Computed values

We ran PBEsol+SOC on Bi2ClNdO4 in P4/mmm and found that its largest spin moment on one atom is 2.712 μB and its largest orbital moment on one atom, in size is 1.827 μB.
We ran HSE06 on HfO8Ru2Ta in C2/m and found that its largest spin moment on one atom is 1.212 μB.
When O7V2Y2 in Fd-3m (P = 3 GPa) is calculated with HSE06, the largest spin moment on one atom is 1.001 μB.
In experiments on UPtGa5 (P4/mmm), the ordered moment is 0.25 μB (tetragonal, for U). When UPtGa5 in P4/mmm is calculated with WC (remark: doubtful), the largest spin moment on one atom is 0.730 μB.
When CsNiF3 (P63/mmc) is measured, the ordered moment is 2.26 μB (for Ni, neutron diffraction). We ran SCAN0 on hexagonal CsNiF3 in P63/mmc (spins ferromagnetic) and found that its largest spin moment on one atom is 1.801 μB.
We ran HSE06 on Cr2S4Zr in C2/m (AFM, alternating (001) planes) and found that its largest spin moment on one atom is 3.369 μB.
We ran PBEsol on Na2ZnMnCl6 in R3 (on the lattice of Na2CdMnCl6) and found that its largest spin moment on one atom is 4.418 μB, its magnetocrystalline anisotropy (positive for an easy axis) is -0.001 meV/atom, its magnetocrystalline anisotropy per volume (positive for an easy axis) is -0.004 MJ/m³ and its orbital moment of the most magnetic element is 0.003 μB.
We ran PBEsol on Ag2MgMnO4 in P2/m ((001) in-plane biaxial strain of -0.75%) and found that its largest spin moment on one atom is 2.518 μB, its energy relative to the unstrained cell is 1.056 meV/atom and its mean in-plane stress, positive in tension is -1.968 GPa.
When CaCl4I2RbV in C2 (AFM, alternating (001) planes) is calculated with HSE06, the largest spin moment on one atom is 1.907 μB.
Measurements on Gd2Ti2O7 (pyrochlore, Fd-3m) find an ordered moment of 7 μB (polycrystal, for Gd, 0.8 K, on the ordered three quarters of Gd spins, intermediate phase, 160Gd-enriched, polarised neutron diffraction). When Gd2Ti2O7 in C2/m is calculated with r2SCAN, the largest spin moment on one atom is 6.747 μB.
When TaFeTe2 in P3m1 (spins up-up-down) is calculated with HSE06+D3(BJ), the largest spin moment on one atom is 2.575 μB.
When AgO6V2 in P-1 (P = 8 GPa) is calculated with HSE06 (remark: doubtful: the run may have ended in a false, metastable or unconverged electronic or spin state), the largest spin moment on one atom is 0.055 μB.
We ran HSE06 on BiO6RuSr2 in Fm-3m and found that its largest spin moment on one atom is 2.229 μB.
When Cu2MnO6S in R3 is calculated with HSE06 (remark: doubtful), the largest spin moment on one atom is 4.502 μB.
When Ca2Co2CuO5 in Amm2 ((001) in-plane biaxial strain of -1%) is calculated with PBEsol, the largest spin moment on one atom is 1.441 μB.
When RbTiBr3 in P63/mmc (-2.4% biaxial strain in the (11-20) plane) is calculated with HSE06 (remark: doubtful: the k-mesh, or the interpolation on it, may be too coarse), the largest spin moment on one atom is 0.756 μB.
Experiment gives CuO4S (CuO4S type, Pnma) an ordered moment of 0.8 μB (for Cu, neutron diffraction). When CuO4S in C2/c is calculated with vdW-DF-cx, the largest spin moment on one atom is 0.588 μB.
We ran PBEsol on Mo2S5Ta2Te3 in P3m1 and found that its largest spin moment on one atom is 0.000 μB.
We ran HSE06 on HgMn2STe4Zn2 in P1 and found that its largest spin moment on one atom is 4.501 μB.
We ran PBEsol+U+SOC on CoCrLa2O6 in R-3 and found that its largest spin moment on one atom is 2.519 μB and its largest orbital moment on one atom, in size is 0.021 μB.
When HfS8Sn2V in P3m1 is calculated with HSE12, the largest spin moment on one atom is 1.202 μB.
We ran HSE06 on MnNa2Se4Sn in I-4 (+2.4% uniaxial deformation along [001], cell otherwise fixed) and found that its largest spin moment on one atom is 4.419 μB.
When K2NiCl4 in I4/mmm is calculated with HSE06, the largest spin moment on one atom is 1.727 μB.
We ran RS-DDH on AlCrF6 in R-3 and found that its largest spin moment on one atom is 2.857 μB.
We ran PBEsol on CeCo2Ga2 in I4/mmm and found that its largest spin moment on one atom is 0.000 μB and its spin polarisation near the Fermi level is 29.15 %.
When Cd4MnSe4Te in I-4 is calculated with TM, the largest spin moment on one atom is 4.332 μB.
Experiment gives unstrained LiLa2RuO6 (P21/c) an ordered moment of 2.2 μB (powder, for Ru, neutron diffraction). When LiLa2RuO6 in C2/m (-3.6% biaxial strain in the (001) plane, other dimensions held) is calculated with r2SCAN, the largest spin moment on one atom is 1.981 μB, the energy relative to the unstrained cell is 33.54 meV/atom and the mean in-plane stress, positive in tension is -13.00 GPa.
We ran rev-vdW-DF2 on Ca2MnI6 in P-31m (at 0.5 GPa) and found that its largest spin moment on one atom is 4.339 μB, its magnetocrystalline anisotropy (positive for an easy axis) is -0.008 meV/atom, its magnetocrystalline anisotropy per volume (positive for an easy axis) is -0.035 MJ/m³ and its orbital moment of the most magnetic element is 0.028 μB.
When FeH6Tl in R-3 is calculated with MS0 (remark: not the ground state), the largest spin moment on one atom is 1.063 μB.
When Cl2CrF4La in I4/mmm (FM state) is calculated with PBEsol, the largest spin moment on one atom is 2.470 μB.
Measurements on CrO6SbSr2 (P-1) find an ordered moment of 2.368 μB (for Cr, 2 K, neutron powder diffraction). We ran AM05+U on monoclinic double perovskite CrO6SbSr2 in C2/m (parallel (FM) spin order) and found that its largest spin moment on one atom is 2.894 μB.
We ran HSE06 on La2NiS4 in Fmmm and found that its largest spin moment on one atom is 1.365 μB.